| Compound | Space group | System | Method | Result | measured |
|---|---|---|---|---|---|
| intermetallic Sc5Hf2Ta3Os10(118) slab | I4/mmm, tetragonal | - | DFT (r2SCAN) | E_surf 2.98 J m-2 | - |
| mercury zinc sulfide HgZn3S4 | P-43m, cubic | (110) face | r2SCAN+rVV10 | adsorption energy of undissociated H2O with the run's XC functional -1.07 eV | - |
| ScHf2N | P-3m1 | - | DFT (r2SCAN) | G 81 GPa; E-modulus 203 GPa | - |
| mercury cadmium zinc telluride Hg2CdZnTe4 | I-42m, tetragonal | (110) face | r2SCAN+rVV10 | E_surf 0.33 J m-2 | - |
| Y2NiZn | Amm2 | interstitial H | DFT (r2SCAN) | binding energy for single-H insertion 0.75 eV; volume occupied by a single inserted H atom 3.1 Å^3; ΔM_tot of the cell on adding one H atom 0.00 μ_B | - |
| Cs7AsTe2 | P2/m, monoclinic | - | r2SCAN+rVV10 | formation energy ΔEcp relative to the most competing phases 22 meV atom⁻¹ | - |
| strontium nickel oxide SrNi4O8 | R-3m, rhombohedral | - | r2SCAN+U+rVV10 | density 4.55 g/cc; formation energy ΔEcp relative to the most competing phases 63 meV atom⁻¹ | - |
| Li2Ag4Ca3Mg3F18 | P4/mbm, tetragonal | - | hybrid DFT (HSE06) | calculated Eg (direct) 4.34 eV | - |
| zirconium ruthenium tungsten nitride Zr24RuW7N48 | Cm, monoclinic | - | DFT (r2SCAN) | V/N 12.4 Å3/atom | - |
| intermetallic RhAl | P2_13, cubic | - | DFT (r2SCAN) | ΔEf -0.98 eV/atom | RhAl (Pm-3m): formation enthalpy -212.7 kJ/mol (powder, direct synthesis calorimetry) |
| CsGa(SeO4)2 | R-3, rhombohedral | - | r2SCAN+rVV10 | ΔEf -1.29 eV/atom | - |
| GaAlSeS2 | P3c1, trigonal | - | hybrid DFT (HSE06) | calculated Eg (direct) 3.41 eV | - |
| nickel cobalt oxide Ni3Co2O6 | C2/m, monoclinic | - | r2SCAN+U | ΔEf -1.12 eV/atom | - |
| Zr3Co5Si | P-3m1 | - | DFT-PBEsol | ΔEf -0.56 eV/atom | - |
| cesium titanium niobium antimonide CsTi2Nb4Sb6 | C2/m, monoclinic | - | a learned potential, on slabs that it relaxed and DFT didn't | average surface energy of the equilibrium crystal shape from slabs relaxed with a machine-learned potential rather than DFT 0.54 J m-2; area fraction of the dominant facet family in the Wulff shape (MLIP-relaxed slabs, no DFT relaxation) 63 %; flatness of the Wulff construction from slabs optimized with a machine-learned interatomic potential and not with DFT 3.77; elongation of the Wulff polyhedron based on surface slabs relaxed by a machine-learned force field instead of DFT 1.03; Wulff particle sphericity Ψ (surface slabs relaxed by a machine-learning force field, not DFT) 0.70 | - |
| thallium magnesium fluoride TlMgF3 | P6_3/mmc, hexagonal | - | DFT (r2SCAN) | magnetic moment per atom 0.00 μ_B/atom | - |
| β-HfMo2O8 | C2/c | (11-1) surface | DFT (r2SCAN) | E_surf 0.62 J m-2 | - |
| intermetallic ScVFe2(100) slab | Fm-3m, cubic | - | DFT (r2SCAN) | E_surf 1.97 J m-2 | - |
| barium rhodium selenide BaRh2Se4 | P2_1/m, monoclinic | (001) face | DFT (r2SCAN) | E_surf 0.55 J m-2 | - |
| barium nickel oxide BaNiO2 | Cmcm, orthorhombic | - | r2SCAN+U+rVV10 | V/N 15.4 Å3/atom | volume 15.66 Å³/atom (diffraction) |
| magnesium zinc oxide Mg15ZnO16 | Im-3m, cubic | - | r2SCAN+rVV10 | B0 171 GPa | - |
| NiTeO3 | Pbca, orthorhombic | neutral O vacancy (VO), O-rich | r2SCAN+U | ΔEf 3.11 eV | - |
| Ta8W4AsS23 | Cm, monoclinic | - | DFT (r2SCAN) | V/N 19.9 Å3/atom | - |
| Ba3CaH2S3 | P4/mmm, tetragonal | - | DFT (r2SCAN) | ΔEf -1.81 eV/atom | - |
| Ni16Si7PoO32 | R3m, rhombohedral | - | r2SCAN+U | density 5.63 g/cc; formation energy ΔEcp relative to the most competing phases 77 meV atom⁻¹ | - |
| Ca2CuO2I2 | P4/mcc, tetragonal | - | r2SCAN+U+rVV10 | ΔEf -1.99 eV/atom | - |
| lithium bismuth zinc oxide Li3BiZn2O6 | C2/m, monoclinic | (131) face | DFT (r2SCAN) | E_surf 0.79 J m-2 | - |
| scandium gold antimonide Sc3Au3Sb4 | I-43d, cubic | - | hybrid DFT (HSE06) | calculated Eg (direct) 1.05 eV | - |
| HgWO4 | Pca21 | - | r2SCAN+rVV10 | G 38 GPa; E-modulus 91 GPa | - |
| copper zinc phosphide Cu17ZnP9 | I-4m2, tetragonal | (411) face | DFT (r2SCAN) | E_surf 0.93 J m-2 | - |
| praseodymium silicide Pr3Si2 | R-3, rhombohedral | (11-26) face | DFT-PBEsol | E_surf 1.01 J m-2 | - |
| niobium oxide Nb4O5 | P4_2/nmc, tetragonal | (110) face | r2SCAN+rVV10 | E_surf 2.07 J m-2 | - |